Crystal	Space group	Theory	Cell parameter a [Å]	b [Å]	Unit cell dimension c [Å]	Calculated density [g cm⁻³]	Mean nearest-neighbour distance [Å]	Interaxial angle β in the conventional cell [°]	measured
ZrCl4	P2/c	PBE+D3(BJ)	6.333	7.416	6.212	2.800	2.395	108.7	a = 6.361, b = 7.407, c = 6.256 Å (X-ray diffraction, on the paper's own axes), density 2.8 g/cm³ (monoclinic)